Simulation summary

At the PET-OMat-S (machine-learned potential) level, hexagonal RhPt3 (space group P-6m2, no. 187) shows a volume of 15.3 Å³/atom. According to HSE03+SOC, orthorhombic TiHf3N4 (space group Pmm2, no. 25) has a theoretical band gap of 0.00 eV. At the r2SCAN+rVV10 level, trigonal ZrWS2Se2 (space group P3m1, no. 156) (under biaxial strain of +0.8% in the (0001) plane) (remark: without LO-TO splitting) shows a highest zone-center phonon of 386 cm-1. At the AM05 level, tetragonal La2AsTe (space group P4/mmm, no. 123) (remark: without LO-TO splitting) shows a highest zone-center phonon of 179 cm-1. At the DFT (PBEsol) level, tetragonal NiMoTa2 (space group P4/mmm, no. 123) (remark: without LO-TO splitting) shows a highest zone-center phonon of 245 cm-1. At the HSEsol level, monoclinic Pt5Mn (space group P2/m, no. 10) shows a volume of 14.7 Å³/atom. At the hybrid DFT (HSE06) level, YPtP2 (space group I-4m2) shows an elastic constant C13 of 103.0 GPa, an elastic constant C33 of 260.3 GPa, an elastic constant C44 of 96.55 GPa, a Poisson's ratio (Hill average) of 0.275, a longitudinal speed of sound in a polycrystal of 5.418 km/s and a transverse speed of sound in a polycrystal of 3.017 km/s. At the hybrid DFT (HSE06) level, Mg2LaZnHg (space group Cmcm) shows a volume of 24.5 Å³/atom. According to DFT (PBEsol), rhombohedral Ga3In2P4Sb (space group R3m, no. 160) has a formation energy of -0.22 eV/atom. At the DFT (r2SCAN) level, rock-salt GaN (ε_biax = -3% in the (111) plane, all other strains zero) shows a lowest optical phonon at the zone centre (negative if imaginary) of 331.2 cm⁻¹. At the revM11 level, orthorhombic ZrGeO4 (space group Cmmm, no. 65) (under biaxial strain of -0.75% in the (010) plane) shows a theoretical band gap of 8.99 eV. According to MACE-MPA-0 (machine-learned potential), orthorhombic Ir3Ru3Ti3CdMg2 (space group Imm2, no. 44) has a volume of 15.2 Å³/atom. At the DFT (r2SCAN) level, 6H-Ta2Ba4O9 (space group P63/m, no. 176) shows a static dielectric constant of 17.0. At the HISS level, cubic VAg3Te4 (space group P-43m, no. 215) (remark: without LO-TO splitting) shows a highest zone-center phonon of 278 cm-1. According to BEEF-vdW, tetragonal PdLa2Mg2 (space group I4/mmm, no. 139) (remark: without LO-TO splitting) has a highest zone-center phonon of 216 cm-1. According to PET-MAD-S 1.6 (machine-learned potential), rhombohedral SnGe5Pb2 (space group R3m, no. 160) has a bulk modulus of 42 GPa. At the hybrid DFT (HSE06) level, tetragonal W6NbTa (space group P4/mmm, no. 123) shows an elastic constant C33 of 507.0 GPa, an elastic constant C44 of 110.8 GPa, a Poisson's ratio (Hill average) of 0.310, a longitudinal speed of sound in a polycrystal of 5.153 km/s, a transverse speed of sound in a polycrystal of 2.702 km/s and an elastic Debye temperature of 355.5 K. At the DFT (LDA) level, orthorhombic TiHf2N3 (space group Immm, no. 71) shows a density of states within about 0.2 eV of the Fermi level of 0.382 states/eV per atom. According to GW (G0W0@r2SCAN), hexagonal GaBNAs (space group P-6m2, no. 187) (under biaxial strain of +0.5% in the (0001) plane) has a theoretical smallest direct gap of 0.608 eV. At the SOGGA level, tetragonal Ga2Se3 (space group I41md, no. 109) shows a volume of 27.0 Å³/atom. Experimentally, Ga2Se3 (Cc) has a volume of 24.56 Å³/atom (diffraction). At the DFT (LDA) level, trigonal Ti6N (space group P-31m, no. 162) shows a density of states within about 0.2 eV of the Fermi level of 0.879 states/eV per atom. According to evGW0@r2SCAN, Al2TeSe4 (space group I4/m) (-2% uniaxial strain along [110]) has a theoretical smallest direct gap of 3.066 eV. At the DFT (PBEsol) level, Sn3SiO8 (space group Immm) shows a lowest optical phonon at the zone centre (negative if imaginary) of 98.48 cm⁻¹, a mean electronic relative permittivity of 4.428, a mean lattice thermal conductivity at 300 K of 16.25 W/(m K), a mean lattice thermal conductivity at 300 K with a single isotope of each element of 16.70 W/(m K) and a long-wavelength refractive index (mean over directions) of 2.104. According to SevenNet-l3i5 (machine-learned potential), K3TlIn2I6 (space group Cm) has a bulk modulus of 13 GPa.